Calculated properties

- (100) tetragonal zirconium oxide sulfide surface, 3.6 Å thick layer: DFT-r2SCAN ionization potential 6.69 eV
- Li2O (Fm-3m), (111) surface, 21.4 Å film: DFT-PBE ionization potential 3.95 eV
- (010) orthorhombic disilver sulfide surface (Cmcm, No. 63), 3.5 Å thick layer: DFT-r2SCAN ionization potential 6.07 eV
- (001) pyrite-type tin(IV) oxide surface (Pa3̄, No. 205), 10.2 Å thick layer: DFT (LDA) ionization potential 7.70 eV [experimental value: SnO2 (P42/mnm): ionisation energy = 7.9 eV]
- (001) orthorhombic Sc₂InN₃ surface (Immm, No. 71), 19.2 Å thick layer: DFT-PBEsol ionization potential 3.74 eV
- zirconium orthogermanate, slab cut parallel to the (001) plane, about 11 Å thick, with selenium in place of the outermost oxygen: HSE06@PBE ionization potential 5.20 eV
- (100) orthorhombic CdHgZnTe₃ surface (Imm2, No. 44), 4.5 Å thick layer: DFT (LDA) ionization potential 5.34 eV
- orthorhombic germanium(II) sulfide, 2D form, 2-layer: PBE0@PBE ionization potential 5.49 eV [experimental value: GeS (orthorhombic (GeS-type, Pnma)): ionisation energy = 5.7 eV (photoemission)]
- (112̄0) CuPt-ordered InGaAs₂ surface, 4.2 Å thick layer: HSEsol ionization potential 5.66 eV
- wurtzite CdSe (P63mc), (10-10) surface, 3.7 Å film: DFT-PBE ionization potential 5.53 eV [experimental value: CdSe (P63mc): ionisation energy = 6.65 eV]
- (112̄0) trigonal HgZnSeTe surface (P3m1, No. 156), 4.3 Å thick layer: rSCAN ionization potential 5.88 eV
- Al4Ga2TeSe5, sheet: PBE+D4 (remark: doubtful) ionization potential 5.95 eV
- orthorhombic boron nitride (Fmm2, No. 42), 2D form, 3-layer: rev-vdW-DF2 ionization potential 5.88 eV
- (112̄0) wurtzite aluminum monophosphide surface (P6₃mc, No. 186), 13.5 Å thick layer: HSE06@PBE ionization potential 6.19 eV
- H₂MnO₂, neutral v_Mn in a sheet, 35-site supercell: DFT-PBEsol (remark: not the ground state) ionization potential 2.69 eV
- wurtzite BeO (P63mc), (10-10) surface, 14.0 Å film: DFT-PBEsol ionization potential 7.12 eV
- rhombohedral BiSbSe₂Te (R3m, No. 160), 2D form, 1-layer slab: PBE+D3(BJ) (remark: doubtful) ionization potential 5.09 eV
- (100) tetragonal zirconium(IV) oxide surface, 5.4 Å thick layer: DFT-PBE ionization potential 4.83 eV
- (110) gallium monoarsenide surface, 18.4 Å thick layer: DFT-PBE ionization potential 4.88 eV [experimental value: ionisation energy = 5.5 eV (zinc blende, single crystal, (110) face, cleaved in UHV)]
- rhombohedral In₂SeS (R3m, No. 160), 2D form, 2-layer: r2SCAN+D3(BJ) (remark: doubtful) ionization potential 6.25 eV
- (010) monoclinic GaAl₃As₃Sb surface (Cm, No. 8), 10.2 Å thick layer: PBE0@PBE ionization potential 5.78 eV
- (010) monoclinic hafnium zirconate surface (P2₁/m, No. 11), 5.4 Å thick layer: DFT-PBE ionization potential 5.88 eV
- (001) monoclinic nickel tungsten oxide surface (P2/c, No. 13), 9.8 Å thick layer: DFT-HSE06 ionization potential 7.88 eV
- (010) monoclinic Ga₆PAs₅ surface (Cm, No. 8), 6.1 Å thick layer: PBE+D3(BJ) ionization potential 5.11 eV